DFT results

Crystal & Space group & Case & observed & Method & Remark & Result \\
\hline
rock-salt AsIn & Fm$\bar{3}$m & - & AsIn (cubic, F-43m): band gap = 0.36 eV (300 K) & LDA (VWN) & - & calculated band-gap energy 0.00 eV \\
MgZnTi2O6 & R3 & - & - & LDA & doubtful: it includes the strain energy of another functional's geometry & formation energy from the elements -3.01 eV per atom \\
Cl$_2$Ga (001) surface & Pnna & 4.7 Å film & - & HSE06@PBE & - & calculated band-gap energy 5.20 eV \\
SnGeSi2O8 & Cmmm & neutral O vacancy (next to 1 O, 2 Si and 1 Sn), 24-atom cell, from the pure elements & - & BLYP+D3 & doubtful: it includes the strain energy of another functional's geometry & defect formation enthalpy ΔH$_f$ 3.44 eV \\
Si$_6$Ta$_2$W (001) surface & C222 & 13.0 Å film & - & PET-OMat-S (machine-learned potential) & - & surface energy 1.91 J m-2 \\
InB2N3 & P3m1 & Sn substituting for In (site 2 of 2), 1 in 8 & - & LDA & doubtful: it includes the strain energy of another functional's geometry & substitution energy E$_{sub}$ 0.52 eV \\
AlCNb$_2$ MAX phase & P6$_3$/mmc & - & a = 3.107, c = 13.888 Å (X-ray diffraction), density = 6.34 g/cm³ (polycrystal) & PBE & - & unit-cell edge length a 3.116 Å; c-axis length 13.93 Å; density ρ 6.375 g/cm3; avg. NN distance r$_{NN}$ 2.358 Å; shortest interatomic distance 2.185 Å \\
NbS$_4$Sn & P3m1 & Cr$_{\mathrm{Nb}}$ center, 1 in 4 & - & LDA & doubtful: it includes the strain energy of another functional's geometry & substitution energy E$_{sub}$ 1.82 eV \\
L21 AlAu$_2$Mn (110) surface & - & 6.8 Å film & - & PBE & - & density of states within about 0.2 eV of the Fermi energy 0.492 states/eV per atom; spin polarization around the Fermi energy -17.15 %; largest local spin magnetic moment μ$_{spin}$ 4.082 Bohr magnetons \\
In$_2$SeTe & P6$_3$mc & - & - & rev-vdW-DF2 & - & lowest optical phonon frequency at Γ (imaginary shown as negative) 18.56 cm-1 \\
NiPd & R$\bar{3}$m & Cd$_{\mathrm{Pd}}$ center, 5.56% Cd & - & PBE & - & density of states within about 0.4 eV of the Fermi energy 1.400 states/eV per atom; spin polarization around the Fermi energy -57.33 %; net spin magnetic moment per cell 16.96 Bohr magnetons; largest local spin magnetic moment μ$_{spin}$ 0.837 Bohr magnetons \\
Ga$_4$TbY & P6/mmm & neutral V$_{\mathrm{Ga}}$ center, 24-atom cell, from the pure elements & - & PBEsol & - & defect formation enthalpy ΔH$_f$ 1.80 eV \\
As$_2$GaIn (11$\bar{2}$0) surface & P3m1 & 6.2 Å film & - & r²SCAN & - & avg. NN distance r$_{NN}$ 2.505 Å; z$_{max}$ − z$_{min}$ of the slab's atomic positions 4.842 Å; shortest interatomic distance 2.407 Å \\
Co$_4$TiW & P$\bar{6}$m2 & - & - & LDA & - & calculated band-gap energy 0.00 eV \\
Al$_6$AsNSb$_4$ & P3m1 & - & - & PBE & - & density of states within about 0.4 eV of the Fermi energy 0.121 states/eV per atom \\
1T-TiTe2 & P-3m1 & P substituting for Te, 1 in 18 & - & PBE+D3(BJ) & - & unit-cell edge length a 3.684 Å; c-axis length 6.325 Å; average distance from the dopant site to its 3 nearest neighbors 2.410 Å; lattice volume change on a per-atom basis -1.450 % \\
TiHfTaNbO$_{8}$ & P$\bar{1}$ & - & - & PBEsol+U & doubtful & density of states within about 0.4 eV of the Fermi energy 0.294 states/eV per atom; spin polarization around the Fermi energy 5.29 % \\
S$_4$SnW & Pmma & - & - & r²SCAN & doubtful: it includes the strain energy of another functional's geometry & formation energy from the elements -0.34 eV per atom \\
Li$_2$NbO$_6$Ta & R3 & neutral V$_{\mathrm{Ta}}$ center, 40-atom cell & - & PBEsol & - & net spin magnetic moment per cell 5 Bohr magnetons; largest local spin magnetic moment μ$_{spin}$ 1.029 Bohr magnetons \\
Mg$_3$S$_4$Zn (11$\bar{2}$0) surface & P$\bar{6}$m2 & 10.6 Å film & - & PBEsol & - & electron affinity 3.52 eV \\
Bi2 Ge2 S1 Se1 Te3 & No. 8 & - & - & PBEsol & - & density ρ 6.740 g/cm3; avg. NN distance r$_{NN}$ 2.727 Å; unit-cell edge length a 13.15 Å; length of lattice vector b 5.925 Å; c-axis length 9.366 Å; angle between the a and c axes of the conventional cell 134.5 degrees \\
HfSe$_8$Ti$_2$Zr & P2/m & - & - & PBE+D3(BJ) & - & mean spacing of neighbouring layers 5.933 Å \\
CdZn5S3Te3 & P3m1 & neutral Te-on-S antisite (site 3 of 3), 36-atom cell, from the pure elements & - & MACE-MPA-0 (machine-learned potential) & - & defect formation enthalpy ΔH$_f$ 0.28 eV \\
Bi$_2$S$_3$Sb$_2$Te$_3$ & - & 2D form & - & LDA & - & IP 5.58 eV \\
GeSiW & I4mm & - & - & PBEsol & - & stiffness matrix element C13 103.0 GPa; stiffness matrix element C33 456.8 GPa; stiffness matrix element C44 177.8 GPa \\
BaCO$_3$ (100) surface & C2/m & 6.7 Å film & - & PBEsol & - & electron affinity 1.48 eV \\
AlCo (11$\bar{2}$0) surface & R$\bar{3}$m & 5.4 Å film & - & PET-OMat-S (machine-learned potential) & - & surface energy 1.86 J m-2 \\
AlAs$_5$Ga$_4$ (100) surface & I$\bar{4}$ & 13.5 Å film & Al0.2Ga0.8As (alloy, F-43m): band gap = 1.76 eV (film, low temperature, -400 mV bias, photocurrent onset) & PBEsol & - & calculated band-gap energy 0.81 eV \\
Ba$_2$O$_4$Ti (001) surface & I4/mmm & 13.5 Å film & - & HSE06 & - & electron affinity 0.98 eV \\
La$_4$Pb$_3$ & I$\bar{4}$3d & - & - & rev-vdW-DF2 & - & density of states within about 0.4 eV of the Fermi energy 0.689 states/eV per atom \\
CuMg$_6$Sb & Amm2 & neutral V$_{\mathrm{Cu}}$ center, 32-atom cell & - & PBEsol & - & density of states within about 0.4 eV of the Fermi energy 0.374 states/eV per atom \\
AlGaO$_3$ & - & Hg$_{\mathrm{Ga}}$ center in a sheet, 1 in 7 & - & PBEsol & doubtful & work function φ 8.26 eV \\